Simulation summary

formula  symmetry  system  expt.  theory  remark  result
Zn3S2Se  I-4m2  -1.5% biaxial strain in the (001) plane, other dimensions held  -  HSE06@PBE  -  computed band gap Eg 3.0 eV
Ga2B2N3P  Pmm2  -  -  DFT-LDA  -  density of states within about 0.2 eV of the Fermi energy 0.184 states/eV per atom
ordered Sn0.25Ge0.5Si0.25O2  Immm  -  -  DFT (PBEsol)  -  cell volume per atom 10 A^3/atom
Al2Se2ClBr  Pmm2  -  -  PBE+D3  -  hole effective mass mh* harmonically averaged over directions 0.460 mₑ
selenium  Pbam  -  Se (P21/c): volume = 29.25 Å³/atom (150 K, diffraction)  PBE+D4  -  cell volume per atom 22 A^3/atom
germanium-II  -  -  -  PW91  -  computed band gap Eg 0.0 eV
Mg3FeAl9As5  P-62m  -  -  DFT (PBE)  -  unit cell dimension a 6.768 Å; lattice parameter c 8.147 Å
KAlTi2O6  Pmm2  -  -  DFT (r2SCAN)  doubtful  me* 2.98 mₑ
In2Al4N3Sb3  P3m1  lattice parameters set to Ga2Al4N3Sb3 values  -  r2SCAN+rVV10  -  average distance from each atom to its closest neighbor 2.233 Å; first-shell ⟨d⟩ at the In site 2.157 Å
La2LuYO6  Pm  -  -  DFT (r2SCAN)  doubtful: it includes the strain energy of another functional's geometry  enthalpy of formation -3.7 eV atom⁻¹
Ag6InSn  P4/mmm  +2% (100) biaxial strain  -  DFT (PBE)  -  computed band gap Eg 0.0 eV
Al7Ga2P3As6  Cm  under uniaxial strain of -4.5% in the [100] direction, other dimensions fixed  -  GLLB-SC  -  me* 0.34 mₑ
BiScSTe2  -  2D form, biaxial strain ε∥ = +2%  -  hybrid DFT (HSE06)  -  computed Eg^dir 1.383 eV
lonsdaleite (C)  P63/mmc  +1.6% biaxial strain in the (0001) plane  unstrained C (P63/mmc): volume = 5.66 Å³/atom (diffraction)  DFT (r2SCAN)  -  cell volume per atom 6 A^3/atom
HfNbTiO6  P3m1  -  -  DFT-LDA  -  cell volume per atom 10 A^3/atom
Sc2AlN3  I4/mmm  +3% uniaxial strain along [110]  -  SevenNet-0+D3(BJ) (machine-learned potential)  -  softest optical mode frequency at q = 0 (negative if unstable) -193.1 cm-1
ordered InP0.25As0.5Sb0.25  Cm  -0.75% (001) biaxial strain  -  MACE-MPA-0 (machine-learned potential)  -  energy difference ΔE with respect to the unstrained lattice 0.726 meV/atom; mean in-plane normal stress in the tension-positive convention -0.513 GPa
Pb2SnTiO6  Amm2  -  -  SevenNet-0 (machine-learned potential)  -  enthalpy of formation -1.9 eV atom⁻¹
ordered InSe0.5S0.5  R3m  -  -  PBE+D3(BJ)  -  hole effective mass mh* harmonically averaged over directions 0.162 mₑ
Fe2CoMn  R-3m  -  -  PET-OMat-S (machine-learned potential)  -  isotropic shear modulus μ (Hill approximation) 93.39 GPa; polycrystalline Young's modulus (Hill) 210.2 GPa; single-crystal elastic constant C11 255.8 GPa; single-crystal elastic constant C12 15.49 GPa; single-crystal elastic constant C13 -11.55 GPa; single-crystal elastic constant C33 350.0 GPa
Sr2MnFeO6  P4/mmm  +1.5% [110]/[001] shear strain  -  DFT (PBEsol)  -  average distance from each atom to its closest neighbor 2.049 Å; shortest Mn–neighbor distance in the first coordination shell 1.897 Å; longest Mn bond length in the first coordination shell 1.906 Å
ilmenite sodium bismuthate  -  +3.6% [11-20]/[1-100] shear strain  -  HSE06@PBE  -  computed Eg^dir 2.653 eV
CuGaO2  P4/mmm  -  CuGaO2 (phase not stated): optical gap = 3.6 eV (direct absorption edge, at F and L points)  DFT (PBE)  -  computed band gap Eg 0.0 eV
2H-Si0.5Ge0.5  -  uniaxial strain ε = +1.2% along [11-20]  -  GW (G0W0 from LDA)  -  computed Eg^dir 0.693 eV